Simulation summary

Crystal	Symmetry	Case	Functional	Calculated energy gap [eV]	experimental value
wurtzite AlN	P63mc	-	GW (G0W0@PBE)	5.88	band gap 6.28 eV (hexagonal, 0 K)
trigonal CdPbTe2	P3m1	at the lattice parameters of CdHgTe2	PBEsol+D3(BJ)	0.00	-
orthorhombic ordered Hf0.25Ti0.75Si2	C222	-	WC	0.00	-
tetragonal ordered Ga0.25Al0.75N	P-4m2	-	HSE06@PBE	4.52	Ga0.25Al0.75N (alloy, wurtzite, P63mc): band gap 5.25 eV (film, 300 K, deep-UV photoluminescence)
Cu2PbP2Cl2	Fmm2	-	HSE06	0.00	-
trigonal Zn6As3BrCl2	P31m	at the lattice parameters of Zn6P3BrCl2	rVV10	0.00	-
orthorhombic HfPbSiGeO8	Imm2	-	PBEsol	0.71	-
trigonal ZrSnSSe3	P3m1	(0001) in-plane biaxial strain of +2%	HSE06	0.97	-